Cu2Si (Cmcm) / r2SCAN / volume per atom 12 Å³/atom
montroydite (HgO), +2% (001) biaxial strain, out-of-plane dimension fixed / evGW0@r2SCAN / calculated bandgap energy 2.9 eV; vs experiment: unstrained HgO (Pnma): band gap = 2.19 eV (powder, photoconductivity)
Mg3Se2Te (I-4m2) / PET-OMat-S+D3(BJ) (machine-learned potential) / bulk modulus K 45 GPa
Zr4N2TeSe (P-6m2) / MACE-MPA-0 (machine-learned potential) / volume per atom 17 Å³/atom
MoSi2-type Ti2Pd (I4/mmm), -1.5% biaxial strain in the (110) plane / PBEsol / lowest zone-center optical phonon frequency (negative if imaginary) 155.6 cm⁻¹
Al2B4As3Sb3 (P3m1), fixed Ga2B4As3Sb3 cell / HSE06 / calculated bandgap energy 1.0 eV
Ti2W3N5 (P-6m2) / HSE06 / DOS within ~0.2 eV of EF 0.199 states/eV per atom
ScAgSSe (Cm) / revTPSS (remark: doubtful: it includes the strain energy of another functional's geometry) / formation energy per atom -1.2 eV/atom
Bi2O2S (Pnnm), +1% uniaxial strain along [001] / PBEsol / volume per atom 17 Å³/atom
TaNbO2I6 (Cm) / HSE06+D3(BJ) / formation energy per atom -1.4 eV/atom
NbW3 (Fm-3m) / r2SCAN / bulk modulus K 284 GPa
HfZr2Ru3 (P4/mmm), uniaxial [001] strain of -4.5% / r2SCAN+rVV10 / DOS within ~0.2 eV of EF 0.279 states/eV per atom
SnSSe (I41md), +0.5% uniaxial strain along [110] / PBEsol (remark: without LO-TO splitting) / highest phonon wavenumber at q = 0 (without LO–TO splitting) 298 cm⁻¹
VW2 (C2/m) / SevenNet-0 (machine-learned potential) / lowest zone-center optical phonon frequency (negative if imaginary) 83.35 cm⁻¹
Mg3NiO4 (Pm-3m), uniaxial [110] strain of -1.5% / SCAN+rVV10 / maximum local spin moment 1.557 μB
stannite Ag2ZnSiS4 / PBEsol (remark: doubtful) / static dielectric constant κ 9